According to DFT-LDA, YAl2N3 (space group Cmc2_1) (+2% uniaxial strain along [010]) has a harmonic average of the effective mass of holes over crystal directions of 1.385 m0, a strain energy Es of 2.568 meV/atom and a uniaxial tensile stress (negative in compression) of 3.486 GPa.
According to GFN1-xTB (tight binding), ordered Si0.5Ge0.5 (space group R-3m) has a cell volume per atom of 23.0 Å³ per atom.
According to DFT (PBE), MgZnO2 (space group P-4m2) has a lowest optical phonon frequency at Γ (imaginary shown as negative) of 181.4 cm⁻¹ and a mean high-frequency relative permittivity of 3.766.
According to DFT-LDA, TaC (space group P6_3/mmc) has a mean density of states in a window of roughly ±0.2 eV centred on EF of 0.427 states/eV per atom and a relative energy (rocksalt phase = 0) of 235.9 meV/atom.
According to PBE+D3, ordered Mg0.25Cd0.25Zn0.5O (space group Pm) has a computed band-gap energy of 0.75 eV.
According to DFT (PBEsol), HfZr2S6 (space group P-3m1) (-4.5% biaxial strain in the (0001) plane) has a strain perpendicular to the (0001) plane of 14.58 %.
According to DFT (PBEsol), Ni3Fe (space group R-3m) (+2% uniaxial strain along [11-20]) has a cell volume per atom of 10.6 Å³ per atom. Measurements on unstrained Ni3Fe (Pm-3m) find a volume of 11.14 Å³/atom (diffraction).
According to GFN1-xTB (tight binding), CGe2Si2 (space group R3m) (at 1 GPa) has a cell volume per atom of 18.0 Å³ per atom.
According to DFT (PBEsol), BaCaZr2O6 (space group Amm2) has an E_form of -3.32 eV per atom.
At the PET-MAD-S 1.6 (machine-learned potential) level, ordered AlP0.25As0.75 (space group Amm2) shows a G_Hill of 41.69 GPa, a modulus of elasticity (Hill average) of 104.4 GPa, a Poisson's ratio (Hill) of 0.253, a HV (empirical estimate) of 6.295 GPa, an isotropic aggregate VP of 6.102 km s⁻¹ and a transverse acoustic velocity vT in polycrystalline form of 3.511 km s⁻¹.
According to revPBE, CsAlMo2O8 (space group P-3m1) (at 1.5 GPa) has a computed minimum direct band gap of 3.895 eV.
According to HSE03, 6H-GeC (started as P63mc (form 1)) has a computed minimum direct band gap of 4.091 eV.
According to DFT (PBEsol), ordered Ba0.75Sr0.25Si2 (space group R32) (-0.8% biaxial strain in the (11-20) plane) has a cell volume per atom of 23.9 Å³ per atom.
According to PW91, TlGaSeTe (space group Fmmm) (+1.6% uniaxial strain along [100]) has a computed band-gap energy of 0.22 eV.
At the DFT (PBEsol) level, Ba3HfZr2O9 (space group Cmmm) shows a cell volume per atom of 14.6 Å³ per atom.
At the rev-vdW-DF2 level, NaPS3 (space group C2/m) shows an average electron effective mass of 1.70 m0.